Simulation summary

We ran PET-MAD-S 1.6 (machine-learned potential) on Ca₄N₂HCl in R3̄m and found that its bulk modulus is 47 GPa.

When Pt₃Ge₂ in P3̄m1 is calculated with GAM, the volume is 17.7 Å³/atom. In experiments on Pt3Ge2 (Pnma), the volume is 15.83 Å³/atom (diffraction).

We ran PBEsol on Na2GaAlO4 in I-4 and found that its lowest optical phonon at the zone centre (negative if imaginary) is 144.3 cm⁻¹, its mean electronic relative permittivity is 2.894, its mean lattice thermal conductivity at 300 K is 6.856 W/(m K), its lattice thermal conductivity across the c axis at 300 K is 6.972 W/(m K), its lattice thermal conductivity along the c axis at 300 K is 6.624 W/(m K) and its mean lattice thermal conductivity at 300 K with a single isotope of each element is 6.867 W/(m K).

We ran PBEsol on BaCaSi₄ in P3̄m1 and found that its bulk modulus is 61 GPa.

When CaNi in P6₃/mmc is calculated with LDA (remark: doubtful: it includes the strain energy of another functional's geometry), the formation energy is -0.05 eV/atom.

When NbRu₂Al in Fm3̄m (uniaxial strain ε = +1.6% along [001]) is calculated with PBEsol, the volume is 14.5 Å³/atom. As measured, unstrained NbRu2Al (Fm-3m) has a volume of 14.43 Å³/atom (diffraction).

When Y₃LuZn₂In₂ in I4mm is calculated with SevenNet-l3i5 (machine-learned potential) (remark: doubtful: it relaxed to a cell whose proportions differ from the given one's by over 8%), the shear modulus (Hill average) is 15.63 GPa, the Young's modulus (Hill average) is 43.17 GPa, the highest zone-centre vibration of the computed cell is 141.4 cm⁻¹, the energy of mixing from Y2ZnIn and Lu2ZnIn in the P4/mmm structure is 1.775 meV/atom, the Poisson's ratio (Hill average) is 0.381 and the longitudinal speed of sound in a polycrystal is 3.466 km/s.

We ran HSEsol on La₃Cd₂ in I4/mmm and found that its calculated band gap is 0.00 eV.